## TiTaAl<sub>4</sub> [Cmcm, no. 63], (010) slab, 12.2 Å film
HSE06 results
calculated VBM–CBM gap: 0.00 eV

## Hf5Mn4Ru [P4/mmm], (110) surface, 4.4 Å film
PBEsol+DMFT results
calculated VBM–CBM gap: 0.00 eV

## VSn [I4/mmm]
PBEsol results
calculated VBM–CBM gap: 0.00 eV

## ordered Cd<sub>0.5</sub>Zn<sub>0.5</sub>Si<sub>0.5</sub>Ge<sub>0.5</sub>As<sub>2</sub> [I-4, no. 82]
r2SCAN results
calculated VBM–CBM gap: 0.93 eV

## CaPd<sub>4</sub>Ga<sub>2</sub>Al [R-3m, no. 166], (10-10) slab, 6.2 Å film
HSEsol results
calculated VBM–CBM gap: 0.00 eV

## ThPo<sub>2</sub>Br<sub>2</sub> [C2/m, no. 12], (001) slab, 13.5 Å film
HSE06 results
remark: doubtful: the gap is so narrow that the bands may be crossed or inverted
calculated VBM–CBM gap: 0.02 eV

## TlHgInBr<sub>5</sub>Cl [P1, no. 1]
r2SCAN results
calculated VBM–CBM gap: 2.63 eV

## TaMoN [P4/nmm, no. 129], (101) slab, 5.7 Å film
r2SCAN results
calculated VBM–CBM gap: 0.00 eV

## MoCo<sub>5</sub> [P-62m, no. 189]
HSEsol results
calculated VBM–CBM gap: 0.00 eV

## ScRh3 [Pm-3m], (311) surface, 4.7 Å film
HISS results
calculated VBM–CBM gap: 0.00 eV

## Ga<sub>5</sub>Ge [Cmmm, no. 65], (100) slab, 11.7 Å film
LDA results
calculated VBM–CBM gap: 0.00 eV

## ordered LaZr<sub>0.5</sub>Ti<sub>0.5</sub>Si [P-4m2, no. 115]
SCAN+rVV10 results
calculated VBM–CBM gap: 0.00 eV

## Ba<sub>2</sub>In<sub>2</sub>O<sub>5</sub> [C2/m, no. 12]
HSE06 results
calculated VBM–CBM gap: 3.18 eV
experiment: Ba2In2O5 (Ima2): optical gap = 2.94 eV (at an unstated temperature, by diffuse reflectance spectroscopy, on a polycrystal)

## LiMgN [F-43m], (110) surface, 3.5 Å film
sX-LDA results
calculated VBM–CBM gap: 1.62 eV
experiment: bulk LiMgN (alloy, Fm-3m): band gap = 3.2 eV (photoacoustic spectroscopy)

## Fe<sub>3</sub>Sn, (10-10) film, about 9 Å thick, with Ge for the outermost Sn
HSE03 results
calculated VBM–CBM gap: 0.00 eV

## Ta<sub>11</sub>Nb [Cmmm, no. 65], (010) slab, 20.9 Å film
r2SCAN results
calculated VBM–CBM gap: 0.00 eV

## NaSO<sub>2</sub>Br [P2<sub>1</sub>/m, no. 11], (010) slab, 8.2 Å film
HSE06 results
calculated VBM–CBM gap: 2.39 eV

## Ca<sub>4</sub>In<sub>2</sub>Ga<sub>2</sub>PN<sub>3</sub> [I4mm, no. 107]
r2SCAN results
calculated VBM–CBM gap: 0.00 eV

## CaMgAuIn, (110) film, about 12 Å thick (on the ordered crystal's own axes), with Cd for the outermost In
HSE06 results
calculated VBM–CBM gap: 0.00 eV

## P [P-3m1, no. 164]
HSEsol results
calculated VBM–CBM gap: 0.00 eV
experiment: P (black phosphorus): band gap = 0.3 eV (layered)

## orthorhombic Ta₂RuRhGaAl [Amm2, no. 38]
HISS results
calculated VBM–CBM gap: 0.00 eV

## PdZn<sub>5</sub> [Cmmm, no. 65], (010) slab, 5.8 Å film
PBEsol results
calculated VBM–CBM gap: 0.00 eV

## ordered In<sub>0.4</sub>Al<sub>0.6</sub>P<sub>0.6</sub>Sb<sub>0.4</sub> [R3m, no. 160]
PBEsol results
calculated VBM–CBM gap: 0.00 eV

## BaScSi [P4/nmm], (100) surface, 7.2 Å film
PBEsol results
calculated VBM–CBM gap: 0.00 eV

## LaRuNAs [P4/nmm, no. 129], (100) slab, 8.1 Å film
HSEsol results
calculated VBM–CBM gap: 0.00 eV

## RuAl<sub>2</sub> [I4/mmm, no. 139], (101) slab, 8.8 Å film
HSE06 results
calculated VBM–CBM gap: 0.00 eV
experiment: bulk RuAl2 (Fddd): band gap = 0.3 eV (polycrystal, 95% dense, Arrhenius fit of resistivity above 500 K)

## MoIr, (110) film, about 10 Å thick ({100} on the underlying cubic axes), with Co for the outermost Ir
HSEsol results
calculated VBM–CBM gap: 0.00 eV

## TaNi3 [R-3m], (0001) surface, 19.2 Å film
r2SCAN results
calculated VBM–CBM gap: 0.00 eV

## ZrMo<sub>2</sub>O<sub>8</sub> [C2/m, no. 12]
HSE06+D3(BJ) results
calculated VBM–CBM gap: 4.31 eV

## TiNb<sub>2</sub> [I4/mmm, no. 139], (101) slab, 12.4 Å film
HSE06 results
calculated VBM–CBM gap: 0.00 eV

## Zr<sub>2</sub>Ti<sub>4</sub>MoN<sub>7</sub> [C2/m, no. 12], (100) slab, 9.6 Å film
AM05 results
calculated VBM–CBM gap: 0.00 eV

## Hg3Zn2Te5 [R3m]
HISS results
calculated VBM–CBM gap: 0.85 eV